Q: What does DFT-PBEsol give for monoclinic palladium platinum carbide Pd$_5$PtC$_2$ (space group C2)?
A: The E$_{form}$ is 0.15 eV per atom.

Q: What does WC give for hexagonal barium platinum nickel antimonide Ba$_2$PtNiSb$_2$ (space group P-6m2)?
A: The calculated band gap E$_g$ is 0.00 eV.

Q: What does hybrid DFT (HSE06) give for orthorhombic hafnium silicate (space group Cmmm) (+2.4% isotropic strain within the (010) plane)?
A: The maximum distance from Hf to its first-shell neighbors is 2.085 Å and the ε$_⊥$ (normal to the (010) plane) is -0.352 %.

In the lab, C8H10N2 (P21/c) at ambient pressure shows a volume of 9.35 Å³/atom (295 K, diffraction).
Q: What does PET-MAD-S 1.6+D3(BJ) (machine-learned potential) give for C8H10N2 (space group P21/c) (at 8 GPa)?
A: The cell volume per atom is 6.7 Å³ per atom.